Formula	Symmetry	Case	experiment	Theory	Remark	Result
AgMg2InS4	No. 8	-	-	r²SCAN	-	high-frequency dielectric constant ε∞ 4.96; ionic contribution to the dielectric constant 3.27; index of refraction 2.23; n_max − n_min 0.019; sub-gap reflectivity R 0.145; high-frequency polarizability α∞ 25.6 Å³ per formula unit
Y2Be2FeSi2O10	P21/c	at 600 K	-	r2SCAN+U	-	lattice thermal conductivity κL 3.5 W m⁻¹ K⁻¹; lattice thermal conductivity without isotope scattering 3.5 W m⁻¹ K⁻¹; κL at 100 nm grain size 3.0 W m⁻¹ K⁻¹; phonon thermal diffusivity Dph 1.0 mm²/s; CV/V 3.48 MJ/(m³ K); heat-capacity-weighted relative anharmonic linewidth (% of phonon frequency) 3.2
okayamalite (Ca2SiB2O7)	-	CB electrons	-	HSE06 with spin–orbit coupling	-	absolute Seebeck coefficient S(T = 300 K) at doping level N = 1e+18 cm⁻³ -419 μV K⁻¹; absolute Seebeck coefficient S(T = 300 K) at doping level N = 1e+19 cm⁻³ -227 μV K⁻¹; absolute Seebeck coefficient S(T = 300 K) at doping level N = 1e+20 cm⁻³ -78 μV K⁻¹
alpha-ZnP2	-	calculated at 300 K	thermal conductivity = 14 W/(m K) (single crystal, 300 K)	r²SCAN	-	phonon thermal conductivity along the a axis 20 W m⁻¹ K⁻¹; κL along b 20 W m⁻¹ K⁻¹; lattice thermal conductivity along the c axis 18 W m⁻¹ K⁻¹
MgZn2WN4	No. 121	-	-	r²SCAN	-	√⟨u_c²⟩ of N at 298 K 0.076 Å; √⟨u_⊥c²⟩ of N at 298 K 0.072 Å
Ba4SrTe5	No. 166	positive charge carriers (holes)	-	HSE06 with spin–orbit coupling	-	absolute Seebeck coefficient S(T = 900 K) at doping level N = 1e+18 cm⁻³ 612 μV K⁻¹; absolute Seebeck coefficient S(T = 900 K) at doping level N = 1e+19 cm⁻³ 415 μV K⁻¹; absolute Seebeck coefficient S(T = 900 K) at doping level N = 1e+20 cm⁻³ 225 μV K⁻¹; absolute Seebeck coefficient S(T = 900 K) at doping level N = 1e+21 cm⁻³ 102 μV K⁻¹
Sr2AlVO5	No. 46	-	-	r2SCAN+U	-	phonon cut-off frequency ν_max 876 1/cm; highest zone-centre LO frequency 869 1/cm; DOS-weighted average phonon frequency ωav 352 1/cm; Debye temperature from the mean lattice vibrational frequency 675 K; largest gap in the phonon spectrum 18 1/cm; zero-point vibrational energy (ZPVE) 65.4 meV atom⁻¹
AgZn2F5	Cmcm	electrons	-	HSE06 with spin–orbit coupling	-	absolute Seebeck coefficient S(T = 300 K) at doping level N = 1e+18 cm⁻³ -398 μV K⁻¹; absolute Seebeck coefficient S(T = 300 K) at doping level N = 1e+19 cm⁻³ -208 μV K⁻¹; absolute Seebeck coefficient S(T = 300 K) at doping level N = 1e+20 cm⁻³ -65 μV K⁻¹
Ca2InN	Cmcm	-	-	r²SCAN	-	plasma energy ħω_p 2.8 eV; rms Fermi velocity √⟨v_F²⟩ 0.48 ×10⁶ m/s; Allen–Dynes logarithmically averaged phonon energy 6.0 meV; ħω̄_2 12 meV; electron-phonon coupling constant λ times mean square phonon energy 130 meV²; energy below which phonons contribute 50% of the EPC constant λ 4.8 meV
MnInTaO6	P42nm	-	-	r2SCAN+U and HSE06	-	highest infrared-active longitudinal optical mode frequency 809 1/cm
YNi2SbO6	No. 146	-	-	r2SCAN+U	-	Y-projected mean phonon frequency 187 1/cm; Ni-projected mean phonon frequency 219 1/cm; Sb-projected mean phonon frequency 240 1/cm; O-projected mean phonon frequency 449 1/cm
CdInPSe	No. 160	-	-	r2SCAN with spin–orbit coupling	The undoped crystal's own electrons and holes change the coefficient by 10 μV/K or more up to 10¹⁸ per cm³ at 900 K, and the second set's often at heavier doping and lower temperature too. Those values hang on the gap, and on giving electrons and holes the same relaxation time. r2SCAN usually makes a gap too narrow. HSE06 gives these bands a gap of 1.29 eV	intrinsic carrier density at 600 K 1.3e+15 cm^-3; intrinsic carrier density at 900 K 5.7e+16 cm^-3